## ScNbS4 (No. 10), biaxially strained by +2.25% in the (100) plane, cell otherwise fixed
PBEsol results
calculated band gap: 0.00 eV

## SnSeS (P1), -0.5% biaxial strain in the (001) plane
PBE+D3(BJ) results
calculated band gap: 0.75 eV
measured: SnSeS (alloy, P-3m1): band gap = 1.59 eV (nanostructure, diffuse reflectance)

## Cu3TaAs2I2 (No. 35), -1.5% (010) biaxial strain
HSE06 results
calculated band gap: 1.05 eV

## InAl2Sb3 (No. 156)
GW (G0W0@LDA) results
calculated band gap: 1.11 eV

## rock-salt KBr (Fm-3m)
HSE06 results
calculated band gap: 5.48 eV
measured: band gap = 7.4 eV

## Bi2Te3 (No. 166), at a pressure of 4.5 GPa
HSE06 results
calculated band gap: 0.54 eV
measured: Bi2Te3 (rhombohedral tetradymite, R-3m) at ambient pressure: band gap = 0.15 eV (spectroscopy)

## NbVWS8 (Cm), at 1 GPa
LDA results
calculated band gap: 0.00 eV

## ZnO
PW91 results
calculated band gap: 0.84 eV
measured: band gap = 3.34 eV

## BN (No. 194)
GW (G0W0@PBE) results
calculated band gap: 5.24 eV
measured: band gap = 5.9 eV (hexagonal, direct)

## Na3LiAl4O8 (No. 5)
HSEsol results
calculated band gap: 5.49 eV

## ZnCuS2 (No. 129), at a pressure of 2 GPa
r2SCAN+rVV10 results
calculated band gap: 0.00 eV

## InP
PBEsol results
calculated band gap: 0.56 eV
measured: band gap = 1.3 eV (p-type)

## CdMgSe2 (P3m1)
PBE results
calculated band gap: 1.29 eV

## TiMoAl6 (C2/m)
PBEsol results
calculated band gap: 0.00 eV

## Ga3AlSb4 (No. 25)
HSE06@PBE results
calculated band gap: 1.04 eV

## CdRhPtBi (No. 216)
RPBE results
calculated band gap: 0.00 eV

## In2GeHfO7 (No. 8), biaxially strained by +3% in the (001) plane, cell otherwise fixed
PBEsol results
calculated band gap: 2.15 eV

## β-Zn2V2O7 (No. 12), at a pressure of 12 GPa
SCAN results
calculated band gap: 2.19 eV

## AlGa5P3As3 (No. 156), at a pressure of 4.5 GPa
PBE0@PBE results
calculated band gap: 2.53 eV

## ScAgS2 (No. 160), strained +1.5% in shear between [0001] and [11-20]
PBE results
calculated band gap: 1.08 eV

## FeOCl (No. 13), -1% [100] uniaxial strain
LDA results
calculated band gap: 0.27 eV
measured: unstrained FeOCl (Pmmn): band gap = 1.9 eV

## GeSi8C (No. 44)
PBE+D3(BJ) results
calculated band gap: 0.00 eV

## Cd2MgS3 (P3m1), +3.6% biaxial strain in the (0001) plane, other dimensions held
GLLB-SC results
calculated band gap: 2.92 eV

## GeSi4 (No. 166)
LDA results
calculated band gap: 0.32 eV
measured: Si0.8Ge0.2 (alloy, amorphous): optical gap = 1.62 eV (film, hydrogenated (a-Si1-xGex:H), glow discharge)